Calculated properties

Task: estimate the HSE06 result for ZnMn2S3 (Cmc21).
Answer: calculated smallest valence-to-conduction band separation at the same k-point 3.87 eV

Task: estimate the HSE06 result for InRuO4 (No. 14).
Answer: calculated smallest valence-to-conduction band separation at the same k-point 1.90 eV

Q: What does r2SCANh give for CuRh2O4 (I41/amd)?
A: The calculated smallest valence-to-conduction band separation at the same k-point is 1.03 eV, the density is 7.38 g/cm^3 and the energy relative to competing phases is 17 meV per atom.

Q: What does r2SCAN give for BaPdAl2O5 (No. 5)?
A: The calculated smallest valence-to-conduction band separation at the same k-point is 1.79 eV.

Q: What does HSE06 give for Sr5Be10Sc4O21 (No. 44)?
A: The calculated smallest valence-to-conduction band separation at the same k-point is 2.92 eV.

Task: estimate the HSE06 result for KInSe2 (No. 15).
Answer: calculated smallest valence-to-conduction band separation at the same k-point 2.53 eV
Experimentally, KInSe2 (C2/c) has a band gap of 2.71 eV (film, UV/visible spectroscopy).

Task: estimate the r2SCAN+rVV10 result for Zn3ZrS5 (No. 62).
Answer: calculated smallest valence-to-conduction band separation at the same k-point 1.23 eV

Q: What does r2SCAN+rVV10 give for Rb3SmSb2 (No. 72) (nonmagnetic calculation) (remark: 4f levels left out)?
A: The calculated smallest valence-to-conduction band separation at the same k-point is 1.33 eV.

Q: What does HSE06 give for AgAuBr3 (No. 12)?
A: The calculated smallest valence-to-conduction band separation at the same k-point is 1.39 eV.

Q: What does HSE06 give for AgBe2InTe4 (No. 82)?
A: The calculated smallest valence-to-conduction band separation at the same k-point is 1.66 eV.

Task: estimate the HSE06 result for TiMo6Se8 (No. 2).
Answer: calculated smallest valence-to-conduction band separation at the same k-point 0.45 eV

Q: What does HSE06 give for RhSbSe3 (Pnma)?
A: The calculated smallest valence-to-conduction band separation at the same k-point is 1.31 eV and the calculated band gap including spin-orbit coupling is 0.87 eV.

Task: estimate the r2SCAN+rVV10 result for SiTe3 (P-1) (no spin).
Answer: calculated smallest valence-to-conduction band separation at the same k-point 0.70 eV

Task: estimate the HSE06 result for SiO2 (No. 122).
Answer: calculated smallest valence-to-conduction band separation at the same k-point 7.74 eV
Measurements on SiO2 (P42/mnm) find an optical gap of 8.75 eV (single crystal, 290 K, optical absorption threshold).

Task: estimate the HSE06 result for Ra2ZrO4 (No. 14).
Answer: calculated smallest valence-to-conduction band separation at the same k-point 4.72 eV, density 6.95 g/cm^3 and energy relative to competing phases 118 meV per atom

Task: estimate the r2SCAN+rVV10 result for HoMnPS (No. 36) (remark: 4f levels left out).
Answer: calculated smallest valence-to-conduction band separation at the same k-point 0.90 eV

Q: What does HSE06 give for YWN3 (Cmme)?
A: The calculated smallest valence-to-conduction band separation at the same k-point is 2.75 eV.

Q: What does HSE06 give for Nd6TcO12 (No. 148) (remark: 4f levels left out)?
A: The calculated smallest valence-to-conduction band separation at the same k-point is 1.63 eV.

Q: What does HSE06 give for HgZnO2 (No. 166)?
A: The calculated smallest valence-to-conduction band separation at the same k-point is 2.32 eV and the calculated band gap including spin-orbit coupling is 2.29 eV.

Q: What does HSE06 give for Zn2GaAlSb2Se2 (No. 4)?
A: The calculated smallest valence-to-conduction band separation at the same k-point is 1.92 eV.

Q: What does HSE06 give for SrCaSn (No. 62)?
A: The calculated smallest valence-to-conduction band separation at the same k-point is 0.67 eV.

Task: estimate the r2SCAN+rVV10 result for Ta2SbO7 (No. 15).
Answer: calculated smallest valence-to-conduction band separation at the same k-point 1.96 eV

Q: What does r2SCAN+U give for ZnMn3O4 (I-42m)?
A: The calculated smallest valence-to-conduction band separation at the same k-point is 0.87 eV.

Task: estimate the HSEsol result for double perovskite Cs2AgInBr6 (Fm-3m).
Answer: calculated smallest valence-to-conduction band separation at the same k-point 1.24 eV, density 4.93 g/cm^3 and energy relative to competing phases 5 meV per atom
Experiment gives it an optical gap of 2.36 eV (powder, diffuse reflectance).